DFT results

formula	symmetry	system	method	remark	result	measured
GeSiO₄	C2	biaxially strained by -1.6% in the (001) plane	LDA	-	lattice constant a 4.814 Å; lattice constant b 8.730 Å; lattice constant c 8.300 Å; density 3.137 g/cm³; mean distance to the nearest neighbour 1.641 Å; shortest distance from Si to its first shell of neighbours 1.603 Å	-
demicheleite-(Cl) (bismuth sulfochloride)	Pnma	-	PBE+D3(BJ)	-	lattice constant a 7.777 Å; lattice constant b 3.987 Å; lattice constant c 9.777 Å; density 6.058 g/cm³; mean distance to the nearest neighbour 2.730 Å	a = 7.751, b = 3.995, c = 9.992 Å (diffraction, on the paper's own axes), density = 6.04 g/cm³ (298 K, X-ray)
NbScN₂Br₂	-	2D sheet	PBEsol	-	lattice constant a 3.485 Å; lattice constant b 3.999 Å; mean distance to the nearest neighbour 2.249 Å; height between the outermost atoms 5.723 Å	-
BiSn₂Ni₃Cu	Cm	+1% [001] uniaxial strain	PBEsol	-	lattice constant a 11.86 Å; lattice constant b 3.979 Å; lattice constant c 5.277 Å; density 9.658 g/cm³; mean distance to the nearest neighbour 2.526 Å; shortest distance from Bi to its first shell of neighbours 2.558 Å	-
NiCo₂Ti₂Si₄	P3m1	biaxially strained by +0.75% in the (112̄0) plane	PBEsol	-	lattice constant a 3.758 Å; lattice constant c 10.21 Å; density 5.153 g/cm³; mean distance to the nearest neighbour 2.336 Å; shortest distance from Ni to its first shell of neighbours 2.327 Å; longest distance from Ni to its first shell of neighbours 2.514 Å	-
SrRuO3	I4/mcm	+1.5% biaxial strain in the (001) plane	PBEsol	-	lattice constant a 5.571 Å; lattice constant c 7.805 Å; density 6.490 g/cm³; mean distance to the nearest neighbour 2.089 Å; shortest distance from Ru to its first shell of neighbours 1.951 Å; longest distance from Ru to its first shell of neighbours 1.998 Å	unstrained SrRuO3 (orthorhombic, Pnma): density = 6.484 g/cm³
TaBiSr₂O₆	I4/m	-	LDA	-	lattice constant a 5.796 Å; lattice constant c 8.508 Å; density 7.683 g/cm³; mean distance to the nearest neighbour 2.125 Å	-
In₂AsSb	P4̄m2	-	PBEsol	-	lattice constant a 4.451 Å; lattice constant c 6.280 Å; density 5.690 g/cm³; mean distance to the nearest neighbour 2.695 Å	-
InBi₃S₃Se₃	R3m	-	PBE+D3(BJ)	-	lattice constant a 4.035 Å; lattice constant c 55.34 Å; density 6.863 g/cm³; mean distance to the nearest neighbour 2.788 Å; shortest distance from Bi to its first shell of neighbours 2.733 Å; longest distance from Bi to its first shell of neighbours 3.063 Å	-
Ga₃ScB₃	R3m	-	PBEsol	doubtful	lattice constant a 7.789 Å	-
ZnCu₂Ni	P4/mmm	pressure: 12 GPa	PBE	-	lattice constant a 3.522 Å; lattice constant c 3.622 Å; density 9.283 g/cm³; mean distance to the nearest neighbour 2.490 Å; shortest distance from Ni to its first shell of neighbours 2.490 Å; longest distance from Ni to its first shell of neighbours 2.526 Å	ZnCu2Ni (P4/mmm) at ambient pressure: a = 3.635, c = 3.635 Å
Al₃In₂As₅	C2	biaxially strained by -2% in the (001) plane	PBE	-	lattice constant a 12.91 Å; lattice constant b 5.787 Å; lattice constant c 9.249 Å; density 4.543 g/cm³; mean distance to the nearest neighbour 2.495 Å; shortest distance from Al to its first shell of neighbours 2.454 Å	-
cubic tetranickel nitride	-	-	PBE	-	lattice constant a 3.730 Å; density 7.959 g/cm³; mean distance to the nearest neighbour 2.020 Å	a = 3.72 Å (cubic, Fe4N type)
PbNi₂Co₂Ge	P3m1	-	PBEsol	-	lattice constant a 4.022 Å; lattice constant c 5.553 Å; density 10.99 g/cm³; mean distance to the nearest neighbour 2.380 Å; shortest distance from Ge to its first shell of neighbours 2.270 Å; longest distance from Ge to its first shell of neighbours 2.440 Å	-
CuNiSe2	P3m1	-	r²SCAN	-	lattice constant a 3.807 Å; lattice constant c 17.53 Å; density 6.346 g/cm³; mean distance to the nearest neighbour 2.336 Å; shortest distance from Ni to its first shell of neighbours 2.327 Å; longest distance from Ni to its first shell of neighbours 2.626 Å	-
SiGe₅N₈	Pm	biaxially strained by -0.8% in the (001) plane	r²SCAN	-	lattice constant a 7.905 Å; lattice constant b 3.027 Å; lattice constant c 8.001 Å; density 5.016 g/cm³; mean distance to the nearest neighbour 1.799 Å; shortest distance from Si to its first shell of neighbours 1.734 Å	-
CoErSb₂	Cmcm	-	PBE	-	lattice constant a 4.439 Å; lattice constant b 17.36 Å; lattice constant c 9.036 Å	-
GeSi2O6	C2	-2.25% biaxial strain in the (100) plane	PBE	-	lattice constant a 8.930 Å; lattice constant b 4.887 Å; lattice constant c 5.460 Å; density 3.133 g/cm³; mean distance to the nearest neighbour 1.654 Å; shortest distance from Si to its first shell of neighbours 1.637 Å	-
Co₄Mn₄CN	P4/mmm	-	PBEsol	-	lattice constant a 3.685 Å; lattice constant c 7.552 Å; density 7.797 g/cm³; mean distance to the nearest neighbour 1.999 Å; shortest distance from Co to its first shell of neighbours 1.842 Å; longest distance from Co to its first shell of neighbours 2.657 Å	-
Pd₃LaB	Pm3̄m	-	r²SCAN	-	lattice constant a 4.392 Å; density 9.191 g/cm³; mean distance to the nearest neighbour 2.378 Å; shortest distance from Pd to its first shell of neighbours 2.196 Å; longest distance from Pd to its first shell of neighbours 2.196 Å	a = 4.229 Å (diffraction)
Ga₅In₂N₇	I4̄m2	-	PBEsol	-	lattice constant a 3.267 Å; lattice constant c 32.66 Å; density 6.444 g/cm³; mean distance to the nearest neighbour 1.984 Å; shortest distance from Ga to its first shell of neighbours 1.957 Å; longest distance from Ga to its first shell of neighbours 1.965 Å	-
β-tridymite SiO2	P63/mmc	+1.2% biaxial strain in the (0001) plane	PBEsol	-	lattice constant a 5.322 Å; lattice constant c 8.508 Å; density 1.912 g/cm³; mean distance to the nearest neighbour 1.616 Å; shortest distance from Si to its first shell of neighbours 1.610 Å; longest distance from Si to its first shell of neighbours 1.621 Å	unstrained SiO2 (high tridymite, P63/mmc): density = 2.2 g/cm³ (given as specific gravity); unstrained SiO2 (α-tridymite, P63/mmc): a = 5.01, c = 8.18 Å (hexagonal cell)
Fe₂BiLaO₆	R3	-	PBE	-	lattice constant a 5.618 Å; lattice constant c 13.79 Å; density 7.344 g/cm³; mean distance to the nearest neighbour 2.047 Å; shortest distance from O to its first shell of neighbours 1.940 Å; longest distance from O to its first shell of neighbours 2.154 Å	-
NaNbO₃ (sodium niobate)	Pna2₁	biaxially strained by -1.5% in the (001) plane	LDA	-	lattice constant a 5.356 Å; lattice constant b 5.280 Å; density 4.897 g/cm³	unstrained NaNbO3 (lueshite, Pbcm): density = 4.44 g/cm³
rutile-type calcium bromide	-	+1% [110] uniaxial strain	PBEsol	-	lattice constant a 6.780 Å; lattice constant c 4.305 Å; density 3.355 g/cm³; mean distance to the nearest neighbour 2.870 Å; shortest distance from Ca to its first shell of neighbours 2.864 Å; longest distance from Ca to its first shell of neighbours 2.907 Å	unstrained CaBr2 (Pnnm): density = 3.35 g/cm³ (298 K)
wurtzite magnesium telluride	P6₃mc	biaxially strained by -0.75% in the (0001) plane	PBE	-	lattice constant a 4.572 Å; lattice constant c 7.547 Å; density 3.693 g/cm³; mean distance to the nearest neighbour 2.806 Å; shortest distance from Te to its first shell of neighbours 2.806 Å; longest distance from Te to its first shell of neighbours 2.820 Å	unstrained MgTe (P63mc): a = 4.54, c = 7.395 Å; unstrained MgTe (wurtzite, P63mc): density = 3.85 g/cm³
MoReTe4	Cm	-1.5% uniaxial strain along [010]	PBE+D3(BJ)	-	lattice constant a 14.34 Å; lattice constant b 3.338 Å; lattice constant c 6.225 Å; density 8.982 g/cm³; mean distance to the nearest neighbour 2.690 Å; shortest distance from Re to its first shell of neighbours 2.655 Å	-
NiAl	R-3m	+4.5% biaxial strain in the (0001) plane	PBEsol	-	lattice constant a 2.822 Å; lattice constant c 11.31 Å; density 5.470 g/cm³; mean distance to the nearest neighbour 2.492 Å; shortest distance from Al to its first shell of neighbours 2.492 Å; longest distance from Al to its first shell of neighbours 2.822 Å	unstrained NiAl (Pm-3m): density = 5.9 g/cm³ (298 K)
TiSi3C4	R3m	-	PBEsol	-	lattice constant a 3.123 Å; lattice constant c 31.14 Å; density 3.412 g/cm³; mean distance to the nearest neighbour 1.903 Å	-
Sn₂CuAu	P6̄m2	-	PBE	-	lattice constant a 4.310 Å; lattice constant c 10.71 Å; density 9.596 g/cm³; mean distance to the nearest neighbour 2.687 Å; shortest distance from Cu to its first shell of neighbours 2.481 Å; longest distance from Cu to its first shell of neighbours 2.780 Å	-
antifluorite lithium telluride	-	pressure: 2 GPa	r²SCAN	-	lattice constant a 6.362 Å; density 3.649 g/cm³; mean distance to the nearest neighbour 2.755 Å; shortest distance from Li to its first shell of neighbours 2.755 Å; longest distance from Li to its first shell of neighbours 2.755 Å; change in volume -6.212 %	Li2Te (antifluorite, Fm-3m) at ambient pressure: a = 6.504 Å; Li2Te (fluorite, Fm-3m) at ambient pressure: density = 3.39 g/cm³ (X-ray)
CoRuSi₄	R3̄m	-	PBEsol	-	lattice constant a 3.741 Å; lattice constant c 20.21 Å; density 5.537 g/cm³; mean distance to the nearest neighbour 2.302 Å; shortest distance from Si to its first shell of neighbours 2.250 Å; longest distance from Si to its first shell of neighbours 2.729 Å	-